First-principles data

DFT-PBEsol run on Ca4N2ClI [R-3m] finished: volume = 20 Å³/atom
r2SCAN+D3(BJ) run on TaMoRu3Ag3 [P-6m2] finished: volume = 15 Å³/atom
PET-OMat-S (machine-learned potential) run on La2AsTe [R-3m], -1% biaxial strain in the (11-20) plane finished: volume = 31 Å³/atom
DFT-PBEsol run on Ti3Pt [Pm-3n], at 4.5 GPa finished: volume = 15 Å³/atom; vs observed: Ti3Pt (Pm-3n) at ambient pressure: volume = 15.91 Å³/atom (diffraction)
PBEsol0 run on copper sesquioxide [Fdd2] finished: volume = 10 Å³/atom
DFT-PBEsol run on In2B2PSb3 [P3m1] finished: volume = 23 Å³/atom
SevenNet-l3i5 (machine-learned potential) run on CdRuF6 [R-3] finished: volume = 16 Å³/atom
vdW-DF2 run on As2SSe2 [C2/m] finished: volume = 28 Å³/atom
SCAN+rVV10 run on diindium sulfide [Cmcm] finished: volume = 24 Å³/atom
vdW-DF3-opt2 run on ScPt2Cu [I4/mmm] finished: volume = 15 Å³/atom
PET-OMAD-S+D3(BJ) (machine-learned potential) run on Bi2SiO5 [Cmc21] finished: volume = 13 Å³/atom
DFT-PBEsol run on Ba2SrAl2O6 [C2/m] finished: volume = 17 Å³/atom
MACE-MPA-0 (machine-learned potential) run on Sc3Hf2AlRh6 [Immm], ε_biax = -3.6% in the (010) plane finished: volume = 16 Å³/atom
DFT-PBEsol run on BSi2As [I-42d] finished: volume = 16 Å³/atom
r2SCAN-L run on Ru2AlGa [P4/mmm] finished: volume = 14 Å³/atom
DFT-r2SCAN run on La2Al3Ge [Pmm2] finished: volume = 25 Å³/atom